triclinic SnGeSi₂O₈ in P1, no. 1, +2.4% biaxial (001) strain at constant perpendicular cell length | HSE06@PBE | theoretical band gap 5.04 eV
orthorhombic SnGeO₂S₂ in Cmmm, no. 65, pressure: 16 GPa | revPBE+D3(BJ) (remark: doubtful) | density of states within about 0.2 eV of the Fermi level 0.070 states/eV per atom
orthorhombic In₂GaN₃ in Cmcm, no. 63 | vdW-DF-C09 (remark: doubtful: it includes the strain energy of another functional's geometry) | formation energy -0.20 eV/atom
trigonal ZrHfS₄ in P3̄m1, no. 164, uniaxially strained by -2.4% along [11̄00] | DFT (LDA) | hole mass (harmonic mean over directions) 0.537 m_e
SnSiC2 in Pmm2 | DFT-PBEsol (remark: doubtful: the k-mesh, or the interpolation on it, may be too coarse) | density of states within about 0.2 eV of the Fermi level 0.336 states/eV per atom
hexagonal MoWS₂Te₂ in P6̄m2, no. 187 | DFT (LDA) | volume 20.4 Å³/atom
orthorhombic WNb₃O₈ in Cmmm, no. 65 | PET-MAD-S 1.6 (machine-learned potential) | volume 11.6 Å³/atom
trigonal Si₃C₂Ge in P3m1, no. 156 | DFT-PBE | density of states within about 0.4 eV of the Fermi level 0.166 states/eV per atom
orthorhombic AlGa₄P₄As in Imm2, no. 44, -1.6% equibiaxial strain in (001) | DFT-PBEsol | longest distance from Al to its first shell of neighbours 2.417 Å | strain normal to the (001) plane 1.456 %
L10 AgAu in P4/mmm, no. 123, uniaxially strained by -3% along [100] | DFT-PBE (remark: doubtful) | energy relative to the unstrained cell 3.789 meV/atom
orthorhombic GaInPSb in Pmm2, no. 25, -1.6% equibiaxial strain in (010) | DFT (r2SCAN) (remark: doubtful: the gap is so narrow that the bands may be crossed or inverted) | theoretical smallest direct gap 0.032 eV
trigonal Se | PBE+D3 | theoretical band gap 0.54 eV; vs measured: band gap = 1.74 eV (hexagonal, 300 K, direct)
fcc Cu | DFT-PBE | bulk modulus 152 GPa; vs measured: bulk modulus = 142 GPa (fcc)
tetragonal Bi₂LaO₄Br in P4/mmm, no. 123 | DFT-PBE | volume 19.1 Å³/atom
orthorhombic Ni₂La₃SrO₈ in Amm2, no. 38 | DFT (r2SCAN) | largest spin moment on one atom 1.470 μB
monoclinic Cd₂Pb₃Se₅ in C2/m, no. 12, +2% equibiaxial strain in (001) | HSE06@PBE | theoretical band gap 0.93 eV
trigonal Fe₈TaW₃ in P3m1, no. 156 | EAM (force field) | elastic constant C44 87.37 GPa
LaAlO3 in Imma | AM05 | volume 10.9 Å³/atom; vs measured: LaAlO3 (Pm-3m): volume = 11.08 Å³/atom (diffraction)
orthorhombic Al₅GaAs₆ in Pmm2, no. 25, ε = +2% along [010], all other strain components zero | GFN1-xTB (tight binding) | energy relative to the unstrained cell 2.875 meV/atom | uniaxial stress, positive in tension 2.038 GPa
trigonal GaAlSbBi in P3m1, no. 156 | PET-OMat-S (machine-learned potential) (remark: without LO-TO splitting) | highest zone-center phonon frequency 293 cm-1
CsCl-type CoSi | DFT-PBEsol | density of states within about 0.2 eV of the Fermi level 0.898 states/eV per atom | spin polarisation near the Fermi level -52.09 % | largest spin moment on one atom 0.474 μB
monoclinic BiLaBaI₈ in C2, no. 5 | DFT-PBEsol | formation energy -1.37 eV/atom
WMoTe4 in P-6m2, +3% biaxial strain in the (0001) plane | optB88-vdW | energy relative to the unstrained cell 20.71 meV/atom | mean in-plane stress, positive in tension 3.847 GPa
trigonal Zn₂SeTe in P3m1, no. 156 | DFT-PBEsol | theoretical smallest direct gap 0.442 eV; vs measured: ZnSe0.5Te0.5 (alloy, F-43m): band gap = 2.3 eV